Computed values

r2SCAN meta-GGA gives SrCaS2 [R-3m] a volume of 25 Å³/atom.
PET-OMat-S (machine-learned potential) gives YNiB2 [Amm2] a lowest optical phonon at the zone centre (negative if imaginary) of 127.5 cm⁻¹.
Tersoff (force field) gives Ge7Si3 [R3m] (+0.8% biaxial strain in the (11-20) plane) a volume of 22 Å³/atom.
r2SCAN+D4 predicts that Mg2TeSe [#123] has a volume of 23 Å³/atom.
PET-OMat-S (machine-learned potential) gives Rh9TiTa2 [#164] (remark: without LO-TO splitting) a highest zone-center phonon of 245 cm-1.
LDA (VWN) gives Sc2CAs [#194] a density of states within about 0.2 eV of the Fermi level of 0.256 states/eV per atom.
PBEsol+DMFT predicts that V2BC [Amm2] has a largest lasting moment of a d shell in the paramagnet of 0.108 μB, a largest instantaneous moment of a d shell of 1.767 μB and a mass enhancement of the quasiparticles of 1.189.
HSE06 hybrid DFT gives Tl2Na2Se5S [#8] a calculated band gap of 1.2 eV.
DFT (PBEsol) gives AlScN2 [#166] (-0.8% uniaxial strain along [11-20]) a volume of 10 Å³/atom.
PET-OMat-S (machine-learned potential) gives Cs2SeCl4Br2 [#139] a volume of 35 Å³/atom.
r2SCAN meta-GGA gives α-elemental tantalum (+2% uniaxial strain along [001]) a density of 16.58 g/cm³, a mean distance to the nearest neighbour of 2.867 Å, a shortest distance from Ta to its first shell of neighbours of 2.867 Å, a longest distance from Ta to its first shell of neighbours of 2.867 Å and a mean transverse strain of -0.775 %. As measured, unstrained Ta (cubic, Im-3m) has a density of 16.6 g/cm³.
HSE06 hybrid DFT gives CuTiSn [P63mc] a volume of 17 Å³/atom.
r2SCAN meta-GGA predicts that AlIn4N5 [#44] (-1.2% uniaxial strain along [010]) (remark: without LO-TO splitting) has a highest zone-center phonon of 687 cm-1.
HSE06 hybrid DFT gives Li2InAlSe2S2 [C2] a density of 3.462 g/cm³, a mean distance to the nearest neighbour of 2.367 Å, a lattice constant a of 12.97 Å, a lattice constant b of 5.556 Å, a lattice constant c of 5.540 Å and a β of the conventional cell of 114.8 °.
HSE06 hybrid DFT predicts that Ni4RhW [#216] has a volume of 12 Å³/atom.
HSE06+D3(BJ) gives W2S3Te [#6] a volume of 19 Å³/atom.
HSE06 hybrid DFT predicts that AlCoPtTi [#216] (remark: not the ground state) has an elastic constant C44 of 139.6 GPa, a largest spin moment on one atom of 1.869 μB, a Poisson's ratio (Hill average) of 0.276, a longitudinal speed of sound in a polycrystal of 5.694 km/s, a transverse speed of sound in a polycrystal of 3.169 km/s and an elastic Debye temperature of 435.9 K.
MS0 predicts that GaAg2CaGe [#107] has a density of states within about 0.2 eV of the Fermi level of 0.395 states/eV per atom.
HSE06 hybrid DFT predicts that SnSe2O6 [#14] (+2.4% biaxial strain in the (100) plane) (remark: without LO-TO splitting) has a highest zone-center phonon of 916 cm-1.
optPBE-vdW gives copper aluminum dioxide [#12] a volume of 10 Å³/atom. In experiments on CuAlO2 (R-3m), the volume is 10.04 Å³/atom (diffraction).
RPA@r2SCAN predicts that PdMoZr2 [#123] has a formation energy of -0.4 eV/atom.
r2SCAN+D3(BJ) gives AlCuMg [#63] (remark: doubtful: it includes the strain energy of another functional's geometry) a formation energy of -0.1 eV/atom.
DFT (PBEsol) predicts that Sn2Au5 [#123] has a density of states within about 0.2 eV of the Fermi level of 0.285 states/eV per atom, a shear modulus (Hill average) of 18.57 GPa, a Young's modulus (Hill average) of 52.79 GPa, an elastic constant C11 of 125.3 GPa, an elastic constant C12 of 106.4 GPa and an elastic constant C13 of 102.9 GPa.
HSE06 hybrid DFT predicts that BiTl2OF5 [#107] (remark: without LO-TO splitting) has a highest zone-center phonon of 688 cm-1.